Calculated properties

| Formula | Space group | System | Method | Result | measured |
|---|---|---|---|---|---|
| PbAl2O4 | Ama2 | - | PBE | formation energy from the elements -2.5 eV/atom | - |
| LiMgPdSn | F-43m | - | PBE | density ρ 6.15 g/cm^3; energy above the convex hull of competing phases -55 meV atom⁻¹; atomization energy per atom 3.08 eV/atom; electronic density of states at the Fermi level N(E_F) 0.28 per eV per atom | - |
| TlNiCoSe₂ | #119 | - | r2SCAN | formation energy from the elements -0.3 eV/atom | - |
| NaTl2MoF6 | Fm-3m | - | r2SCAN | density ρ 6.70 g/cm^3; energy above the convex hull of competing phases -43 meV atom⁻¹; atomization energy per atom 4.09 eV/atom | density 6.45 g/cm³ (elpasolite, powder) |
| IrSCl | #11 | - | r²SCAN+rVV10 | cell volume per atom 19 A^3/atom | - |
| Li₂FeO₃ | #43 | - | r2SCAN | net magnetization 0.2 Bohr magnetons per atom | - |
| Y₅NiPb₃ | #193 | - | r2SCAN | formation energy from the elements -0.7 eV/atom | - |
| Na₃LiGe₂O₆ | #12 | - | r2SCAN | formation energy from the elements -2.0 eV/atom | - |
| Cu₂Cd₃Se₄ | #115 | - | r²SCAN+rVV10 | net magnetization 0.0 Bohr magnetons per atom | - |
| CaCO₂(SO₄) | #15 | - | r2SCAN | cell volume per atom 14 A^3/atom | - |
| NaCa₂GdS₄ | #139 | - | r2SCAN | maximum local magnetic moment 6.96 μB; μ_0M 0.00 T; energy gain of the FM state over the most stable alternative spin configuration -3 meV per magnetic atom | - |
| IrCu₃H₆ | #182 | - | HSE06 | calculated lowest direct bandgap 2.85 eV | - |
| RbZn₂(BO₃)Br₂ | #155 | - | r2SCAN | net magnetization 0.0 Bohr magnetons per atom | - |
| CuFeO(AsO₄) | #15 | - | r2SCAN | density ρ 4.96 g/cm^3; energy above the convex hull of competing phases 36 meV atom⁻¹; atomization energy per atom 4.47 eV/atom | - |
| ScCrS₂ | #164 | - | r2SCAN | mean discharge potential against lithium with a lower cut-off of 0.05 V 0.67 V; lithium storage capacity with a lower cutoff voltage of 0.05 V 666 mAh/g; volume change on Li uptake down to 0.05 V 86 % | - |
| FeThF6 | P-1 | - | r²SCAN+U | formation energy from the elements -3.6 eV/atom | - |
| Na₅Hf₂F₁₃ | #12 | - | PBE | net magnetization 0.0 Bohr magnetons per atom | - |
| Cs₂P₃ | #69 | - | r²SCAN+rVV10 | cell volume per atom 35 A^3/atom | volume 35.29 Å³/atom (diffraction) |
| RbBe₂F₅ | #146 | - | r²SCAN+rVV10 | formation energy from the elements -3.4 eV/atom | - |
| InAlCl₄ | #52 | - | r²SCAN+rVV10 | density ρ 2.77 g/cm^3; atomization energy per atom 3.55 eV/atom | - |
| Tl₃ZnBr₅ | #62 | without spin polarization | r²SCAN+rVV10 | density ρ 6.19 g/cm^3; atomization energy per atom 2.78 eV/atom | - |
| FePtO₄ | #65 | - | r2SCAN | density ρ 8.23 g/cm^3; energy above the convex hull of competing phases 18 meV atom⁻¹; atomization energy per atom 4.62 eV/atom; electronic density of states at the Fermi level N(E_F) 0.41 per eV per atom | - |
| Zr₂P₂TeS | #99 | without spin polarization | r2SCAN | formation energy from the elements -1.2 eV/atom | - |
| Na2CoVO4 | Pc | - | r2SCAN | cell volume per atom 13 A^3/atom | - |